First-principles data

compound; symmetry; system; method; remark; result; experiment
HfNbSi2; R-3m; -; PET-OMat-S (machine-learned potential); -; "elastic constant C44 95.68 GPa; Poisson's ratio (Hill) 0.362; v_L (polycrystal) 4.932 km s⁻¹; transverse elastic wave velocity in the polycrystal 2.293 km s⁻¹; Debye temperature from elastic constants 292.9 K"; -
Ge2Pt2Th; P4/nmm; -; PET-OMat-S (machine-learned potential); -; "elastic constant C44 21.46 GPa; Poisson's ratio (Hill) 0.422; v_L (polycrystal) 3.644 km s⁻¹; transverse elastic wave velocity in the polycrystal 1.336 km s⁻¹; Debye temperature from elastic constants 168.2 K"; -
CoFe6Ni2Pt; P4mm; -; MACE-MPA-0 (machine-learned potential); -; "elastic constant C44 118.1 GPa; Poisson's ratio (Hill) 0.355; v_L (polycrystal) 5.243 km s⁻¹; transverse elastic wave velocity in the polycrystal 2.487 km s⁻¹; Debye temperature from elastic constants 361.4 K"; -
Co2IrPdSi8; P4/mmm; -; MACE-MPA-0 (machine-learned potential); -; "elastic constant C44 56.88 GPa; Poisson's ratio (Hill) 0.392; v_L (polycrystal) 5.837 km s⁻¹; transverse elastic wave velocity in the polycrystal 2.462 km s⁻¹; Debye temperature from elastic constants 341.5 K"; -
ordered Sn0.125Ge0.125Si0.75; R3m; -; MACE-MPA-0 (machine-learned potential); -; "elastic constant C44 34.86 GPa; Poisson's ratio (Hill) 0.286; calculated Vickers hardness (empirical relation) 5.766 GPa; v_L (polycrystal) 6.188 km s⁻¹; transverse elastic wave velocity in the polycrystal 3.387 km s⁻¹; Debye temperature from elastic constants 398.6 K"; -
NiCu2AuSn2; I4mm; -; PET-OMat-S (machine-learned potential); -; elastic constant C44 52.34 GPa; -
rock-salt TiN; Fm-3m; -; WC; -; elastic constant C44 170.5 GPa; C44 163 GPa (cubic)
wurtzite GaAs; P63mc; on the lattice of AlAs; GFN1-xTB (tight binding); -; "elastic constant C44 24.78 GPa; Poisson's ratio (Hill) 0.349; v_L (polycrystal) 5.013 km s⁻¹; transverse elastic wave velocity in the polycrystal 2.413 km s⁻¹; Debye temperature from elastic constants 289.6 K"; unstrained GaAs (F-43m): Poisson's ratio 0.24, longitudinal speed of sound 5150 m/s, or 5.15 km/s, transverse speed of sound 3.35 km/s (single crystal, 300 K, piezoelectrically active shear mode), Debye temperature 344 K (0 K)
CdBe3S2Se2; P3m1; -; PET-OMAD-S (machine-learned potential); -; elastic constant C44 31.61 GPa; -
wurtzite InSb; P6_3mc; -; AM05; doubtful; "elastic constant C44 16.58 GPa; Poisson's ratio (Hill) 0.298; calculated Vickers hardness (empirical relation) 2.922 GPa; v_L (polycrystal) 3.481 km s⁻¹; transverse elastic wave velocity in the polycrystal 1.868 km s⁻¹; Debye temperature from elastic constants 189.1 K"; "InSb (F-43m): Poisson's ratio 0.298 (isotropic average of measured elastic constants), microindentation hardness 220 kgf/mm², longitudinal speed of sound 3.59 km/s (293 K), transverse speed of sound 1.91 km/s (293 K); InSb (zincblende, F-43m): Debye temperature 200 K (from elastic constants)"
I2Li4PbSe2; P4/mmm; -; PET-MAD-S 1.6 (machine-learned potential); -; "elastic constant C44 11.23 GPa; Poisson's ratio (Hill) 0.288; v_L (polycrystal) 3.080 km s⁻¹; transverse elastic wave velocity in the polycrystal 1.680 km s⁻¹; Debye temperature from elastic constants 184.2 K"; -
Ga2N3Sc; P6_3mc; -; PET-OMat-S (machine-learned potential); -; "elastic constant C44 51.36 GPa; Poisson's ratio (Hill) 0.297; v_L (polycrystal) 7.019 km s⁻¹; transverse elastic wave velocity in the polycrystal 3.773 km s⁻¹; Debye temperature from elastic constants 537.0 K"; -
Ti; Fm-3m; -; LDA; -; elastic constant C44 57.18 GPa; -
ordered Zn2Ge0.5Si0.5O4; I-4; -; MACE-MPA-0+D3(BJ) (machine-learned potential); -; "elastic constant C44 60.62 GPa; Poisson's ratio (Hill) 0.360; v_L (polycrystal) 6.022 km s⁻¹; transverse elastic wave velocity in the polycrystal 2.813 km s⁻¹; Debye temperature from elastic constants 412.1 K"; -
Cd3In; Pm-3m; constrained to the NbCd3 lattice; r2SCAN; -; "elastic constant C44 6.95 GPa; Poisson's ratio (Hill) 0.433; v_L (polycrystal) 3.713 km s⁻¹; transverse elastic wave velocity in the polycrystal 1.272 km s⁻¹; Debye temperature from elastic constants 159.8 K"; -
Sn2GeSi; P-4m2; -; PBEsol; doubtful; "elastic constant C44 37.44 GPa; Poisson's ratio (Hill) 0.277; calculated Vickers hardness (empirical relation) 4.528 GPa; v_L (polycrystal) 4.385 km s⁻¹; transverse elastic wave velocity in the polycrystal 2.434 km s⁻¹; Debye temperature from elastic constants 266.6 K"; -
CoNiRu2; P3m1; -; PET-OMat-S (machine-learned potential); -; "elastic constant C44 97.17 GPa; Poisson's ratio (Hill) 0.283; v_L (polycrystal) 6.024 km s⁻¹; transverse elastic wave velocity in the polycrystal 3.312 km s⁻¹; Debye temperature from elastic constants 473.3 K"; -
CsF6KSn; P3m1; -; SevenNet-l3i5 (machine-learned potential); -; elastic constant C44 2.23 GPa; -
ordered In0.125Ga0.875Te0.375Se0.625; P3m1; -; PET-MAD-S 1.6+D3(BJ) (machine-learned potential); -; elastic constant C44 9.40 GPa; -
Ba2CoZnS4; P4/mmm; -; PET-OMat-S (machine-learned potential); -; elastic constant C44 3.65 GPa; -
HfO9Sn2Sr3; P4/mmm; -; SevenNet-0 (machine-learned potential); -; "elastic constant C44 73.14 GPa; Poisson's ratio (Hill) 0.259; v_L (polycrystal) 6.320 km s⁻¹; transverse elastic wave velocity in the polycrystal 3.605 km s⁻¹; Debye temperature from elastic constants 494.7 K"; -
InGaS3; R32; -; MACE-MPA-0 (machine-learned potential); -; elastic constant C44 14.38 GPa; -
ordered Ga0.5Al0.5P0.5Sb0.5; P3m1; -; PET-OMat-S (machine-learned potential); -; "elastic constant C44 24.88 GPa; Poisson's ratio (Hill) 0.270; calculated Vickers hardness (empirical relation) 4.766 GPa; v_L (polycrystal) 4.928 km s⁻¹; transverse elastic wave velocity in the polycrystal 2.767 km s⁻¹; Debye temperature from elastic constants 313.0 K"; -
PdCoSi; P-62m; -; PET-OMat-S (machine-learned potential); -; "elastic constant C44 103.3 GPa; Poisson's ratio (Hill) 0.327; v_L (polycrystal) 5.841 km s⁻¹; transverse elastic wave velocity in the polycrystal 2.963 km s⁻¹; Debye temperature from elastic constants 424.0 K"; -
CoMgO2; R-3m; -; rigid-ion Morse (force field); -; "elastic constant C44 92.55 GPa; Poisson's ratio (Hill) 0.252; v_L (polycrystal) 7.652 km s⁻¹; transverse elastic wave velocity in the polycrystal 4.408 km s⁻¹; Debye temperature from elastic constants 687.1 K"; -
ordered CdSe0.5Te0.5; R3m; -; bond-order (force field); -; elastic constant C44 18.49 GPa; -
ordered ZnIn1.5Al0.5O4; R-3m; -; SevenNet-0 (machine-learned potential); -; "elastic constant C44 51.90 GPa; Poisson's ratio (Hill) 0.330; v_L (polycrystal) 6.035 km s⁻¹; transverse elastic wave velocity in the polycrystal 3.037 km s⁻¹; Debye temperature from elastic constants 438.0 K"; -
Cd2SSe; P-4m2; -; MACE-MPA-0 (machine-learned potential); -; "elastic constant C44 20.94 GPa; Poisson's ratio (Hill) 0.363; v_L (polycrystal) 3.550 km s⁻¹; transverse elastic wave velocity in the polycrystal 1.646 km s⁻¹; Debye temperature from elastic constants 181.4 K"; -
RbWN2F; P4/mmm; -; PET-MAD-S 1.6 (machine-learned potential); -; "elastic constant C44 87.89 GPa; Poisson's ratio (Hill) 0.198; v_L (polycrystal) 6.261 km s⁻¹; transverse elastic wave velocity in the polycrystal 3.841 km s⁻¹; Debye temperature from elastic constants 529.3 K"; -
TiSnS4; I-4; -; PET-OMAD-S (machine-learned potential); -; elastic constant C44 13.29 GPa; -
ordered InGa0.5Al0.5O3; R3; -; SevenNet-l3i5 (machine-learned potential); -; "elastic constant C44 68.19 GPa; Poisson's ratio (Hill) 0.293; v_L (polycrystal) 6.465 km s⁻¹; transverse elastic wave velocity in the polycrystal 3.497 km s⁻¹; Debye temperature from elastic constants 522.0 K"; -
As2GaIn2N; I-4m2; -; PET-MAD-S 1.6+D3(BJ) (machine-learned potential); -; "elastic constant C44 47.50 GPa; Poisson's ratio (Hill) 0.298; calculated Vickers hardness (empirical relation) 5.636 GPa; v_L (polycrystal) 4.663 km s⁻¹; transverse elastic wave velocity in the polycrystal 2.501 km s⁻¹; Debye temperature from elastic constants 299.1 K"; -